Computed values

| Crystal | Space group | Case | experiment | Method | Remark | Result |
|---|---|---|---|---|---|---|
| Hf2MoRu | P4/mmm | (110) facet, 6.8 Å film | - | r2SCAN+SOC | - | work function 4.4 eV |
| wurtzite-derived BeSiN2 | - | Se_{Be}, 12.5% Se | - | HSE | - | lattice constant a 5.053 Å; lattice constant b 5.863 Å; lattice constant c 4.744 Å; mean distance from the doped site to its 4 nearest neighbours 2.161 Å; change in volume per atom 6.087 % |
| EuTaO4 | C2/c | - | - | HSE | - | largest spin moment on one atom 5.962 μB |
| RbCuTe3 | C2/c | (001) facet, 11.5 Å film | - | optB88-vdW | doubtful: it includes the strain energy of another functional's geometry | surface energy 0.3 J/m² |
| IrSnTe4 | C2/m | - | - | PET-MAD-S 1.6 (machine-learned potential) | without LO-TO splitting | highest zone-center phonon frequency 154 cm⁻¹ |
| Ag6Al | - | film, in (101) orientation,, about 9 Å thick ({771} on the underlying cubic axes), with Au for the outermost Ag | - | HSE | - | work function 4.3 eV |
| YPtAu2 | I-4m2 | Va_{Pt}×, 36-atom cell, from the pure elements | - | SevenNet-0 (machine-learned potential) | - | formation energy 0.9 eV |
| RuPt | P4/nmm | Al_{Pt}, 1 in 16 | - | vdW-DF3-opt2 | - | density of states within about 0.4 eV of the Fermi level 0.914 states/eV per atom |
| V3B2 | P4/mbm | - | a = 5.745, c = 3.032 Å (D5a, tetragonal), density = 5.75 g/cm³ (tetragonal, theoretical density) | r²SCAN | - | lattice constant a 5.706 Å; lattice constant c 3.011 Å; density 5.911 g/cm³; mean distance to the nearest neighbour 2.083 Å; shortest distance between two atoms 1.787 Å |
| Rh2Co | - | film, in (0001) orientation,, about 13 Å thick ({111} on the underlying cubic axes) | - | MS-PBEl | - | work function 5.1 eV |
| HfIrCoIn | F-43m | - | - | GGA-PBEsol | - | density of states within about 0.2 eV of the Fermi level 0.366 states/eV per atom; mean Fermi velocity 4.188 10⁵ m/s; spin polarisation near the Fermi level 63.24 %; shear modulus (Hill average) 72.73 GPa; Young's modulus (Hill average) 193.9 GPa; elastic constant C11 251.9 GPa |
| Ti8CN4 | P-4m2 | Mn_{Ti} (site 1 of 4), 1 in 16 | - | r2SCAN+rVV10 | - | substitution energy 2.1 eV |
| γ-InSe | R3m | Re_{In} (site 2 of 2), 1 in 14 | - | rVV10 | - | theoretical gap between filled and empty levels 0.000 eV |
| LiO | P4_2/mnm | Mg_{Li}, 1 in 16 | undoped LiO (P63/mmc): optical gap = 3.0 eV (powder, 295 K, UV/Vis diffuse reflectance) | r²SCAN | doubtful | theoretical widest gap near the Fermi level 2.114 eV |
| HfZrO4 | I41/amd | - | - | GGA-PBEsol | - | theoretical widest gap near the Fermi level 3.478 eV; theoretical gap between filled and empty levels 3.478 eV |
| PdPt2Sb2 | R-3m | (10-11) facet, 10.3 Å film | - | r2SCAN+SOC | doubtful: it includes the strain energy of another functional's geometry | surface energy 1.0 J/m² |